DFT (PBEsol) predicts that cubic BiRb3 (under uniaxial strain of +0.8% in the [110] direction) has a volume of 44.4 Å³ per atom.
DFT (PBE) gives In2PN (P-4m2) a volume of 20.8 Å³ per atom.
DFT (PBE) predicts that β-TaNO (P21/c) (under uniaxial strain of -0.75% in the [100] direction) has a mean electron mass of 0.76 electron masses.
SevenNet-l3i5 (machine-learned potential) gives In2SbP (P-4m2) a bulk modulus of 44 GPa.
PW91 predicts that the calcium titanium cadmium antimonide CaTiCd4Sb4 (P2/m) has a net moment of 0.18 μB per atom.
vdW-DF-C09 gives the Ru-Cu-Al compound RuCuAl2 (Cmme) (under uniaxial strain of +1.2% in the [100] direction) a volume of 13.4 Å³ per atom.
GW (G0W0 from PBE) predicts that NaIF2 (R-3m) has a calculated smallest direct gap of 5.885 eV.
DFT (r2SCAN) gives Zn3CdS2Te2 (Cmm2) a mean electron mass of 0.15 electron masses.
DFT (r2SCAN) predicts that the lithium ruthenium carbide Li3RuC4 (Immm) has an energy of formation of 0.07 eV per atom.
DFT (PBEsol) gives β-Fe2PO5 (I41/amd) (-2% biaxial strain in the (001) plane) a volume of 10.9 Å³ per atom. Measurements on unstrained Fe2PO5 (I41/amd) find a volume of 11.13 Å³/atom (17 K, diffraction).
PET-OMat-S (machine-learned potential) predicts that CuCr2O4 (cupric chromite) (Fd-3m) has a volume of 10.8 Å³ per atom. As measured, CuCr2O4 (I41/amd) has a volume of 10.13 Å³/atom (295 K, diffraction).
WC gives the scandium copper indium oxide ScCu2InO4 (P-3m1) (remark: doubtful) a hole mass (harmonic mean over directions) of 1.179 m_e.
DFT (r2SCAN) predicts that CdHgTe2 (P-4m2) has a volume of 35.4 Å³ per atom.
DFT (PBE) gives Ti4W2CN (P-3m1) a volume of 13.4 Å³ per atom.
WC+SOC gives hcp technetium (+2.4% [1-100] uniaxial strain, lateral dimensions fixed) a density of states within about 0.2 eV of the Fermi level of 1.022 states/eV per atom and a mean Fermi velocity of 4.832 10⁵ m/s.
MACE-MPA-0 (machine-learned potential) gives Y4MgP4O (P-43m) a bulk modulus of 73 GPa.
DFT-LDA predicts that the Ag-Co-Ni compound AgCo2Ni (P4mm) (lattice parameters set to FeCo2Ni values) has a density of states within about 0.2 eV of the Fermi level of 0.984 states/eV per atom, a mean Fermi velocity of 3.010 10⁵ m/s, a spin polarisation near the Fermi level of -60.24 % and a largest spin moment on one atom of 1.564 μB.
DFT (PBEsol) predicts that SnPb5CaGeO2 (Amm2) (remark: without LO-TO splitting) has a top optical phonon of 401 cm⁻¹.
PET-OMat-S (machine-learned potential) predicts that SiGe5N8 (Pm) has an energy of formation of -0.27 eV per atom.
r2SCAN+D3(BJ) gives the zinc mercury telluride Zn6HgTe7 (R3m) a calculated band gap of 0.82 eV.
PET-OMAD-S (machine-learned potential) predicts that an ultrathin sheet of magnesium tin oxide MgSn2O3 (ε_xx = +4%, other strain components zero, x ∥ shortest lattice vector) has an energy relative to the unstrained cell of 13.48 meV/atom and a uniaxial stress, positive in tension of 2.869 N/m.
LDA (VWN) gives the tantalum niobium carbide TaNbC2 (R-3m) a density of states within about 0.4 eV of the Fermi level of 0.342 states/eV per atom.
DFT (PBE) gives the silver copper gallium selenide AgCuGa2Se4 (I-4) ((001)-plane biaxial strain: -1%) an energy relative to the unstrained cell of 0.995 meV/atom and a mean in-plane stress, positive in tension of -0.649 GPa.
PBE+D3(BJ) gives ZrW3S4Se4 (P-6m2) ((0001)-plane biaxial strain: +2.4%) a lattice constant a of 3.357 Å, a lattice constant c of 24.79 Å, a density of 7.462 g/cm³, a mean distance to the nearest neighbour of 2.525 Å, a shortest distance from W to its first shell of neighbours of 2.455 Å and a longest distance from W to its first shell of neighbours of 2.550 Å.